{"formula": "CdHg5Se2Te4", "sg": "Cm", "case": "at 3 GPa", "xc": "GGA-PBEsol", "lowest optical-branch frequency at the BZ center (negative for an imaginary mode) [cm-1]": 11.23}
{"formula": "GaIn3P2Sb2", "sg": "Cm, no. 8", "xc": "SG4", "Hill-averaged shear modulus GH [GPa]": 25.91, "E_VRH [GPa]": 67.22, "νH": 0.297, "estimated Vickers hardness (empirical correlation) [GPa]": 3.912, "speed of sound (longitudinal, polycrystalline) [km/s]": 4.108, "transverse wave speed cT in a polycrystalline solid [km/s]": 2.207}
{"formula": "NbFe2In", "sg": "Fm-3m", "case": "-1% biaxial strain in the (110) plane", "xc": "GGA-PBEsol", "cell volume per atom [Å³ per atom]": 13.7}
{"formula": "Zr3In", "sg": "I4/mmm, no. 139", "measured": "Zr3In (Pm-3m): volume 22.18 Å³/atom (diffraction)", "xc": "HSE", "cell volume per atom [Å³ per atom]": 22.5}
{"formula": "CaSnAs2O8", "sg": "C2/m", "xc": "PBEsol+D3(BJ)", "calculated minimum direct band gap [eV]": 2.672}
{"formula": "IrB4", "sg": "R-3m, no. 166", "xc": "GGA-PBEsol", "B0 [GPa]": 272}
{"formula": "Cu3Sc2Mg2", "sg": "R-3m, no. 166", "xc": "GGA-PBEsol", "mean density of states in a window of roughly ±0.2 eV centred on EF [states/eV per atom]": 0.551, "Hill-averaged shear modulus GH [GPa]": 29.05, "E_VRH [GPa]": 76.64, "C11 [GPa]": 118.8, "C12 [GPa]": 74.98, "C13 [GPa]": 34.84}
{"formula": "L21 GaRu2Ti", "xc": "HSE", "cell volume per atom [Å³ per atom]": 13.8}
{"formula": "Zr2Hf", "sg": "P-6m2, no. 187", "xc": "GGA-PBEsol", "cell volume per atom [Å³ per atom]": 22.0}
{"formula": "Cd3PbSe2Te2", "sg": "Amm2, no. 38", "xc": "PET-MAD-S 1.6 (machine-learned potential)", "formation energy per atom [eV atom⁻¹]": -0.60}
{"formula": "Bi2Ag2SeSF4", "sg": "Amm2, no. 38", "xc": "GGA-PBEsol", "remark": "doubtful: the cell and its end members may not have kept one structure", "excess enthalpy over a mechanical mixture of Cmcm AgBiSF2 and Cmcm AgBiSeF2 [meV atom⁻¹]": 0.762}
{"formula": "InCu2BS4", "sg": "I-4, no. 82", "xc": "PET-OMAD-S (machine-learned potential)", "formation energy per atom [eV atom⁻¹]": -0.44}
{"formula": "AuCaBa2", "sg": "Amm2, no. 38", "xc": "MACE-MPA-0 (machine-learned potential)", "remark": "doubtful: it relaxed to a cell whose proportions differ from the given one's by over 8%", "formation energy per atom [eV atom⁻¹]": -0.34}
{"formula": "InGa2Al3P6", "sg": "Pmm2", "xc": "GGA-PBEsol", "B0 [GPa]": 83}
{"formula": "Al2Hf", "sg": "P6/mmm, no. 191", "xc": "TM", "formation energy per atom [eV atom⁻¹]": -0.36}
{"formula": "CuAlS2", "sg": "P63/mmc", "xc": "r²SCAN", "formation energy per atom [eV atom⁻¹]": -0.86}